tetragonal Al3PSb2 (space group No. 119), pressure: 1.5 GPa / r2SCAN / a-axis lattice constant 4.173 Å / c-axis length 17.68 Å / D_calc 3.835 g/cc / average nearest-neighbor distance ⟨dNN⟩ 2.526 Å / minimum first-shell distance around P 2.433 Å / maximum first-shell bond length around phosphorus 2.433 Å
tetragonal TiGeO4 (space group No. 119), -1% (001) biaxial strain / r2SCAN / a-axis lattice constant 3.671 Å / c-axis length 9.740 Å / D_calc 4.667 g/cc / average nearest-neighbor distance ⟨dNN⟩ 1.893 Å / minimum first-shell distance around Ti 1.912 Å / maximum first-shell bond length around titanium 2.023 Å
orthorhombic Sc3Se2S (space group No. 71), uniaxial [001] strain of +1% / r2SCAN / a-axis lattice constant 3.785 Å / b 5.334 Å / c-axis length 11.65 Å / D_calc 4.588 g/cc / average nearest-neighbor distance ⟨dNN⟩ 2.608 Å / minimum first-shell distance around Se 2.685 Å
InN (indium mononitride) / PBEsol / a-axis lattice constant 3.539 Å / c-axis length 5.716 Å / D_calc 6.901 g/cc / average nearest-neighbor distance ⟨dNN⟩ 2.157 Å / minimum first-shell distance around N 2.157 Å / maximum first-shell bond length around nitrogen 2.166 Å [lab value: a = 3.545, c = 5.703 Å (wurtzite, 298 K), density = 6.88 g/cm³]
MgHgS2 (space group P-4m2), at 2 GPa / PBEsol / a-axis lattice constant 4.082 Å / c-axis length 5.559 Å / D_calc 5.181 g/cc / average nearest-neighbor distance ⟨dNN⟩ 2.445 Å / minimum first-shell distance around Mg 2.419 Å / maximum first-shell bond length around magnesium 2.419 Å
GaAl2P3 (space group I-4m2) / r2SCAN / a-axis lattice constant 3.868 Å / c-axis length 16.37 Å / D_calc 2.937 g/cc / average nearest-neighbor distance ⟨dNN⟩ 2.366 Å / minimum first-shell distance around Al 2.365 Å / maximum first-shell bond length around aluminum 2.368 Å
cubic AlZnCuPd (space group No. 216) / r2SCAN / a-axis lattice constant 5.992 Å / D_calc 8.100 g/cc / average nearest-neighbor distance ⟨dNN⟩ 2.595 Å
monoclinic Bi2Ba2O2Te3 (space group No. 12) / r2SCAN / a-axis lattice constant 14.71 Å / b 4.404 Å / c-axis length 10.09 Å / D_calc 6.634 g/cc / average nearest-neighbor distance ⟨dNN⟩ 2.569 Å / lattice parameter β (conventional cell) 122.0 degrees
monoclinic K4H2ClBr (space group No. 10), pressure: 8 GPa / r2SCAN / a-axis lattice constant 6.833 Å / b 3.948 Å / c-axis length 6.662 Å / D_calc 2.692 g/cc / average nearest-neighbor distance ⟨dNN⟩ 2.671 Å / minimum first-shell distance around K 2.565 Å
monoclinic MgSiO3 (magnesium metasilicate) (space group No. 12), +0.8% (001) biaxial strain / r2SCAN / a-axis lattice constant 12.60 Å / b 2.914 Å / c-axis length 5.578 Å / D_calc 3.311 g/cc / average nearest-neighbor distance ⟨dNN⟩ 1.699 Å / minimum first-shell distance around O 1.592 Å [lab value: unstrained MgSiO3 (orthopyroxene, Pbca): density = 3.198 g/cm³]
orthorhombic HfCu2Rb2S4 (space group No. 21), uniaxial [001] strain of -1.5% / HSE06 / a-axis lattice constant 5.782 Å / b 13.57 Å / c-axis length 5.679 Å / D_calc 4.508 g/cc / average nearest-neighbor distance ⟨dNN⟩ 2.634 Å / minimum first-shell distance around Hf 2.378 Å
tetragonal PbCs2Cl2Br2 (space group No. 139) / r2SCAN / a-axis lattice constant 5.659 Å / c-axis length 18.16 Å / D_calc 4.019 g/cc / average nearest-neighbor distance ⟨dNN⟩ 3.099 Å
tetragonal CuK4CsO2Se (space group No. 123), uniaxial [001] strain of +1.5% / r2SCAN / a-axis lattice constant 5.283 Å / c-axis length 9.453 Å / D_calc 2.919 g/cc / average nearest-neighbor distance ⟨dNN⟩ 2.516 Å / minimum first-shell distance around Cs 2.941 Å / maximum first-shell bond length around cesium 2.941 Å
monoclinic SnInAu2 (space group No. 6) / PBEsol / a-axis lattice constant 3.797 Å / b 4.176 Å / c-axis length 5.561 Å / D_calc 12.44 g/cc / average nearest-neighbor distance ⟨dNN⟩ 2.791 Å / lattice parameter β (conventional cell) 108.2 degrees
CuPSe (space group Pmn21) / r2SCAN / a-axis lattice constant 3.598 Å / b 5.036 Å / c-axis length 5.858 Å / D_calc 5.429 g/cc / average nearest-neighbor distance ⟨dNN⟩ 2.256 Å
β-gold monoselenide (space group No. 12), uniaxial [001] strain of +1.5% / r²SCAN+D3(BJ) / a-axis lattice constant 8.253 Å / b 3.680 Å / c-axis length 6.450 Å / D_calc 9.729 g/cc / average nearest-neighbor distance ⟨dNN⟩ 2.448 Å / minimum first-shell distance around Se 2.431 Å [lab value: AuSe (C2/m): a = 8.355, b = 3.663, c = 6.262 Å (X-ray diffraction, on the paper's own axes)]